PBEsol gives Li2SnPbI6 (P4/mmm) a density of 3.931 g/cm³, a mean distance to the nearest neighbour of 3.313 Å, a lattice constant a of 8.684 Å, a lattice constant c of 6.169 Å and a mean distance from the Li site to its 12 nearest neighbours of 4.349 Å. In experiments on GaNaSi2O6 (clinopyroxene (beta, low-density form), C2/c), a = 9.544, b = 8.685, c = 5.266 Å (single crystal, 110 K, single-crystal XRD, on the paper's own axes). PBE predicts that Ga-jadeite (GaNaSi₂O₆) (+1.5% [010] uniaxial strain) has a lattice constant a of 9.696 Å, a lattice constant b of 8.963 Å, a lattice constant c of 5.331 Å, a density of 3.694 g/cm³, a mean distance to the nearest neighbour of 1.743 Å and a shortest distance from Ga to its first shell of neighbours of 1.952 Å. PBE gives zinc-blende CuCl (F-43m) (+1.5% biaxial strain in the (110) plane, other dimensions held) a mean distance to the nearest neighbour of 2.370 Å, a shortest distance from Cu to its first shell of neighbours of 2.370 Å and a longest distance from Cu to its first shell of neighbours of 2.376 Å. LDA gives TlAs (Pm-3m) a theoretical band gap of 0.00 eV. PBE predicts that Zr5Bi3P (P63/mcm) has a theoretical band gap of 0.00 eV. r²SCAN gives YLaMgO₄ (I4mm, #107) (remark: doubtful) a hole mass (harmonic mean over directions) of 1.632 m_e. In the lab, MoN (δ, hexagonal) shows a bulk modulus of 345 GPa. PBEsol predicts that MoN (P6₃mc, #186) has a bulk modulus of 280 GPa. PBEsol predicts that GaSc₄N₅ (R3̄m, #166) has a shear modulus (Hill average) of 133.8 GPa, a Young's modulus (Hill average) of 332.4 GPa, an elastic constant C11 of 424.9 GPa, an elastic constant C12 of 124.8 GPa and an elastic constant C13 of 100.8 GPa. PBE+U gives Sn₂Mn₂O₇ (Fd3̄m, #227) a lattice constant a of 10.25 Å. In experiments on BaTiO3 (P4mm), the band gap is 3.3 eV (n-type). GW (G₀W₀@PBE) gives tetragonal BaTiO3 (P4mm) (on the lattice of PbTiO3) a theoretical band gap of 3.55 eV. optB88-vdW gives a nanosheet of PtSnSe₄ an electron affinity of 4.92 eV. PBE+D3(BJ) predicts that VWO₄ (P6̄m2, #187) has a net moment of 0.10 μB per atom. RPBE predicts that Nb₂SSe₃ (P6̄m2, #187) (under biaxial strain of +1% in the (0001) plane) has a theoretical band gap of 0.00 eV. PET-MAD-S 1.6 (machine-learned potential) predicts that GaIn₃P₃Sb (Pm, #6) (-0.5% [010] uniaxial strain) has a volume of 26.4 Å³ per atom. PBEsol gives LiTaO3 (R-3c) (-2.25% uniaxial strain along [1-100]) (remark: without LO-TO splitting) a top optical phonon of 909 cm⁻¹. In the lab, AlP (F-43m) shows a smallest direct gap of 3.62 eV (zincblende, 298 K). HSE06@PBE gives zinc blende AlP a theoretical smallest direct gap of 4.158 eV. HSE06 predicts that Cd₂SeTe (P3m1, #156) (under biaxial strain of -1.6% in the (0001) plane) has a theoretical band gap of 1.10 eV. PBEsol predicts that NbTaC₂ (R3̄m, #166) (under biaxial strain of +3% in the (0001) plane) has a density of states within about 0.2 eV of the Fermi level of 0.363 states/eV per atom and a mean Fermi velocity of 7.100 10⁵ m/s. PBE gives Pb2Si4CGe5 (P3m1) a density of states within about 0.4 eV of the Fermi level of 0.334 states/eV per atom. LDA gives Sn2Pb2SSe3 (Pm) (remark: doubtful: it includes the strain energy of another functional's geometry) an energy of formation of -0.46 eV per atom. r²SCAN gives Ni₄MgS₆ (R3̄, #148) (uniaxial [0001] strain of -1.5%, laterally clamped) a mean distance to the nearest neighbour of 2.305 Å, a shortest distance from S to its first shell of neighbours of 2.284 Å and a longest distance from S to its first shell of neighbours of 2.468 Å. Experimentally, unstrained Sb2Se3 (orthorhombic, Pnma) has a smallest direct gap of 1.17 eV (298 K). PBE+D3(BJ) predicts that Sb2Se3 (Pnma) (+0.75% uniaxial strain along [010]) has a theoretical smallest direct gap of 0.805 eV. MACE-MPA-0+D3(BJ) (machine-learned potential) gives Ti₃GeO₈ (Cmmm, #65) a volume of 10.2 Å³ per atom. LDA gives Ga₅P₃As₂ (R3m, #160) (remark: doubtful: it includes the strain energy of another functional's geometry) an energy of formation of -0.34 eV per atom. PBEsol predicts that Ba₂OS (R3̄m, #166) (under biaxial strain of +1% in the (0001) plane) has an energy relative to the unstrained cell of 1.355 meV/atom and a mean in-plane stress, positive in tension of 0.934 GPa. PBEsol gives LiNaP₂Se₄ (Cm, #8) (in the NaLiAs₂Se₄ lattice) a mean electron mass of 0.09 electron masses. PET-MAD-S 1.6 (machine-learned potential) predicts that GaRbF₄ (I4̄m2, #119) has a bulk modulus of 24 GPa. vdW-DF-C09 predicts that SnPbSb₂ (R3m, #160) (external pressure of 1 GPa) has a volume of 38.5 Å³ per atom. LDA gives ZrSiC2 (R3m) (remark: without LO-TO splitting) a top optical phonon of 778 cm⁻¹. PBE gives Cu₂Ni₂Ir (I4/mmm, #139) a theoretical band gap of 0.00 eV. MACE-MPA-0 (machine-learned potential) gives Ni₃IrSi₄ (Pm, #6) a shear modulus (Hill average) of 74.24 GPa, a Young's modulus (Hill average) of 194.3 GPa, a Poisson's ratio (Hill average) of 0.308, a longitudinal speed of sound in a polycrystal of 5.857 km/s, a transverse speed of sound in a polycrystal of 3.083 km/s and an elastic Debye temperature of 439.1 K. PET-OMat-S (machine-learned potential) gives NbHf₄N₅ (I4/mmm, #139) (under biaxial strain of +3% in the (001) plane) a volume of 12.1 Å³ per atom.